Calculated properties

Task: estimate the PBEsol result for a neutral vacancy on the Au sublattice (5-fold site) in Au3Ga4MgSr2 [P-4m2, #115] (cell size N_atoms = 30).
Answer: density of states N(E) averaged over approximately EF ± 0.4 eV 0.482 states/eV per atom

Q: What does HSE06 give for Ga substituting for Ge (site 1 of 3) in Sn3Ge3Si10 [Cm] (1 in 6)?
A: The computed gap between the highest occupied and lowest unoccupied levels is 0.000 eV.

Q: What does HSEsol give for Al4Pt2Rh [C2/m, #12]?
A: The volume per atom is 14.8 Å³ per atom.

Task: estimate the r²SCAN+rVV10 result for O6PbRaTe (11-20) [P312, #149] (8.3 Å thin film) (remark: doubtful: the cell isn't fully relaxed).
Answer: ionization potential 7.07 eV

Task: estimate the HSE06 result for As3InRh4Sr2 [P-4m2, #115].
Answer: density of states N(E) averaged over approximately EF ± 0.4 eV 0.419 states/eV per atom

Task: estimate the r²SCAN+rVV10 result for Cr3Rh5 [Amm2].
Answer: computed VBM–CBM gap 0.00 eV

Q: What does vdW-DF3-opt2 give for Ta on the Hf site (6-fold site) in Hf2Rh [Fd-3m, #227] (on 1 of 16 sublattice sites)?
A: The density of states N(E) averaged over approximately EF ± 0.4 eV is 0.962 states/eV per atom.

Q: What does r²SCAN+D3(BJ)-ATM give for a neutral O vacancy (site 1 of 3) in BaSrGa4O8 [Imm2] (28-atom cell, from the pure elements)?
A: The defect formation enthalpy ΔHf is 4.29 eV.

Task: estimate the SevenNet-l3i5 (machine-learned potential) result for a neutral vacancy on the Cd sublattice (site 3 of 5) in ordered CdS0.2Te0.8 [Cm, #8] (30-atom supercell, referenced to the pure elements).
Answer: defect formation enthalpy ΔHf 1.46 eV

Q: What does AM05 give for In2Sc9Zr [P4/mmm, #123] (remark: doubtful: it includes the strain energy of another functional's geometry)?
A: The enthalpy of formation is -0.20 eV atom⁻¹.

Q: What does PBEsol+D3 give for Ag6AsO8P [R3, #146] (remark: doubtful: it includes the strain energy of another functional's geometry)?
A: The enthalpy of mixing ΔH_mix from the R3c end members Ag3PO4 and Ag3AsO4 is 1.981 meV atom⁻¹.

Q: What does PBEsol give for ordered Ag3In0.5Al0.5 (11-20) [R-3, #148] (7.6 Å thin film)?
A: The work function is 4.38 eV.

Q: What does LAK give for scheelite-type LuO4V [I41/a, #88] (remark: doubtful: it includes the strain energy of another functional's geometry)?
A: The enthalpy of formation is -3.32 eV atom⁻¹.

Q: What does HISS+SOC give for ordered InP0.25As0.25Sb0.5 (11-20) [P3m1, #156] (4.4 Å thin film)?
A: The computed smallest valence-to-conduction band gap at the same k-point is 2.289 eV.

Task: estimate the AM05 result for a neutral H interstitial defect in CoGe2Ni3Si2 [Amm2, #38] (cell size N_atoms = 32).
Answer: density of states N(E) averaged over approximately EF ± 0.4 eV 0.243 states/eV per atom

Task: estimate the r²SCAN result for Ag on the Al site in delafossite AlCuO2 [R-3m, #166] (on 1 of 16 sublattice sites).
Answer: total spin magnetic moment of the cell 2 Bohr magnetons and largest local magnetic moment (spin contribution) 0.604 Bohr magnetons

Task: estimate the PET-OMat-S (machine-learned potential) result for As on the Sn site (site 2 of 2) in NbPd12Sn3 [P4/mmm, #123] (on 1 of 6 sublattice sites).
Answer: ΔE_sub 1.31 eV

Task: estimate the PBEsol result for Ba on the Rb site in ordered Cs1.5Rb0.5CuAs [Pm, #6] (on 1 of 4 sublattice sites) (remark: doubtful).
Answer: total spin magnetic moment of the cell 0.499 Bohr magnetons and largest local magnetic moment (spin contribution) 0.018 Bohr magnetons

Task: estimate the r²SCAN result for Rh on the W site in CaO4W [I41/a, #88] (Rh doping level: 25%).
Answer: unit-cell parameter a 5.224 Å, c-axis lattice parameter 11.42 Å, average bond length at the dopant site (4 nearest neighbors) 1.793 Å and relative change in volume per atom -0.057 %

Task: estimate the r²SCAN result for C substituting for N (next to 3 Nb and 3 Ta) in HfTaNb4N6 [P-6m2] (1 in 24).
Answer: unit-cell parameter a 2.995 Å, c-axis lattice parameter 16.69 Å, average bond length at the dopant site (6 nearest neighbors) 2.205 Å and relative change in volume per atom 0.160 %

Q: What does HSEsol give for F3InV (010) [C2/m, #12] (8.0 Å thin film)?
A: The computed VBM–CBM gap is 0.18 eV.

Task: estimate the PBEsol result for ordered Cd0.8Hg0.2S0.6Se0.4 (100) [Imm2, #44] (8.4 Å thin film).
Answer: γ_surf 0.34 J/m2

Q: What does HISS give for a (100) film of Mo4Nb3W4 (thickness ≈ 14 Å, indices referred to the ordered cell)?
A: The computed VBM–CBM gap is 0.00 eV.

Q: What does PBEsol give for TaMnCo2 [Fm-3m]?
A: The net spin moment is 1.44 Bohr magnetons per atom.

Task: estimate the LDA result for the (100) surface of AgPSe [Pnma] (12.3 Å film).
Answer: density of states N(E) averaged over approximately EF ± 0.2 eV 0.153 states/eV per atom

Q: What does optPBE-vdW give for Ni substituting for Li in Na2Li2RuO4 [C2/m] (1 in 6) (remark: not the ground state; doubtful: the moment doesn't fit the electron count, so bands are partly filled on this k-mesh)?
A: The total spin magnetic moment of the cell is 5.877 Bohr magnetons and the largest local magnetic moment (spin contribution) is 1.240 Bohr magnetons.

Task: estimate the PET-OMAD-S (machine-learned potential) result for ordered In0.2Al0.8P0.2Sb0.8 [I-4, #82] (remark: without LO-TO splitting).
Answer: highest phonon wavenumber at q = 0 (without LO–TO splitting) 383 cm^-1

In the lab, W0.5Mo0.5SSe (alloy, P63/mmc) shows an optical gap of 1.74 eV (nanostructure, UV-Vis absorbance).
Task: estimate the RS-DDH result for a neutral vacancy on the S sublattice (next to 1 Mo and 2 W) in ordered W0.5Mo0.5SSe [Pmm2, #25] (cell size N_atoms = 24).
Answer: computed largest eigenvalue gap in the neighborhood of the Fermi level 0.557 eV and computed gap between the highest occupied and lowest unoccupied levels 0.557 eV

Task: estimate the LDA result for Al2TiV (100) [I4/mmm, #139] (11.6 Å thin film).
Answer: computed VBM–CBM gap 0.00 eV

Task: estimate the PBEsol result for O5Sc6 (010) [C2/m, #12] (9.4 Å thin film).
Answer: computed VBM–CBM gap 0.00 eV

Q: What does LDA give for the (001) surface of Rh2Cu5 [C2/c] (10.0 Å film)?
A: The density of states N(E) averaged over approximately EF ± 0.2 eV is 1.077 states/eV per atom.

Q: What does SOGGA give for B on the Si site (next to 4 Si) in GeSi2 [Pmna, #53] (on 1 of 16 sublattice sites)?
A: The ΔE_sub is 0.63 eV.